DFT-r2SCAN predicts that a two-dimensional crystal of PtZrSn$_2$Te$_2$S$_2$Se$_4$ (remark: doubtful) has an ionization energy of 5.5 eV.
r2SCAN+D3(BJ) predicts that a sheet of HfTiSe4 (space group C2/m) (1 layer) has an ionization energy of 5.6 eV.
DFT-PBEsol predicts that TlInS$_2$-III (11$\bar{2}$0) (3.8 Å thick) has an ionization energy of 5.7 eV.
PBEsol+D3 gives a freestanding sheet of ordered AlSe$_{0.5}$S$_{0.5}$ (space group R3m) (1 layer thick) (remark: doubtful) an ionization energy of 6.3 eV.
DFT (LDA) predicts that a freestanding sheet of ordered Hf$_{0.75}$Zr$_{0.25}$Se$_2$ (space group C2/m) (2L) has an ionization energy of 5.7 eV.
DFT-r2SCAN predicts that the (001) surface of clinopyroxene MgGeO3 (space group C2/c) (10.2 Å film) has an ionization energy of 6.7 eV.
rev-vdW-DF2 predicts that a freestanding sheet of Bi$_3$SbS$_2$TeSe$_3$ (space group Cm) (2L) (remark: doubtful) has an ionization energy of 6.1 eV.
PBE+D3 predicts that a sheet of Sn4Se3S5 (space group Cm) (2 layers) (remark: doubtful) has an ionization energy of 6.3 eV.
DFT-PBE predicts that Ag$_2$Tl$_2$AsCl (100) (space group Pmn2$_1$) (4.6 Å thick) has an ionization energy of 4.6 eV.
vdW-DF-cx predicts that a freestanding sheet of ScSbSe$_2$Te (space group R3m) (2L) (remark: doubtful) has an ionization energy of 4.3 eV.
DFT (LDA) predicts that a sheet of Ge2SSe (space group Pmc21) (1 layer) has an ionization energy of 4.5 eV. When Ge2SSe (alloy, Pnma) is measured, the ionisation energy is 5.6 eV (XPS).
BLYP+D3(BJ) predicts that ordered Cd$_{0.5}$Zn$_{0.5}$Te (100) (space group Pmn2$_1$) (9.0 Å thick) has an ionization energy of 5.0 eV.
DFT-HSE06 predicts that a sheet of Bi2Sb2Se3Te3 (space group C2/m) (1 layer) has an ionization energy of 5.5 eV.
revTPSS predicts that a sheet of B2CSe (remark: doubtful) has an ionization energy of 3.9 eV.
LAK predicts that marcasite-type FeP$_2$ (010) (16.8 Å thick) (remark: doubtful) has an ionization energy of 5.5 eV.
PBE+D3(BJ) predicts that the (11-20) surface of MgZnSe2 (space group P3m1) (8.3 Å film) has an ionization energy of 6.1 eV.
DFT-PBE predicts that Ge$_2$Sb$_2$Te$_5$ (010) (space group Cm) (6.1 Å thick) has an ionization energy of 4.5 eV.
PBE0@PBE gives ZrO$_2$ (100) (space group P4$_2$/nmc) (3.6 Å thick) an ionization energy of 7.8 eV.
HSE06@PBE gives the (10-10) surface of MgZnO2 (space group R-3m) (5.3 Å film) an ionization energy of 6.3 eV.
HSE06@PBE predicts that Li$_2$AgSb (100) (space group Cmcm) (4.0 Å thick) (remark: doubtful: the step to a band edge, which was taken from another method's bands, may not hold here) has an ionization energy of 3.3 eV.
DFT-PBEsol gives Li$_2$TiF$_6$ (001) (space group P4$_2$/mnm) (17.8 Å thick) an ionization energy of 8.3 eV.
HSE06@PBE predicts that a freestanding sheet of α-MoO$_3$ (space group Pnma) (2L) has an ionization energy of 9.6 eV. As measured, MoO3 (Pnma) has an ionisation energy of 9.5 eV.
DFT-PBE gives beta-Ge$_3$N$_4$ (0001) (space group P6$_3$/m) (4.7 Å thick) an ionization energy of 6.1 eV.
DFT-PBEsol predicts that Ge (111) (film thickness: 13.3 Å, termination: H) has an ionization energy of 4.4 eV.
DFT-PBEsol predicts that MgSiO$_3$ (100) (space group C2/m) (20.7 Å thick) has an ionization energy of 6.5 eV.
DFT (LDA) gives the (11-20) surface of InAlN2 (space group R3m) (6.6 Å film) an ionization energy of 5.5 eV.
optB86b-vdW gives Nb$_2$S$_5$ (100) (space group C2) (19.5 Å thick) an ionization energy of 6.4 eV.
DFT-PBE gives Ga$_3$PAs$_2$ (11$\bar{2}$0) (space group P3m1) (5.9 Å thick) an ionization energy of 5.2 eV.
DFT-PBE predicts that a freestanding sheet of WSSe (space group P$\bar{3}$m1) (4L) has an ionization energy of 4.4 eV.
HSE06@PBE predicts that ordered In$_{0.5}$Ga$_{0.5}$P (11$\bar{2}$0) (space group P3m1) (6.0 Å thick) has an ionization energy of 5.9 eV.
vdW-DF-cx predicts that Ga$_3$As$_2$Sb (11$\bar{2}$0) (space group P3m1) (8.2 Å thick) has an ionization energy of 4.9 eV.
DFT-r2SCAN predicts that a (0001)-oriented surface of hexagonal diamond (C) (film thickness: 8.3 Å, termination: H) has an ionization energy of 3.4 eV.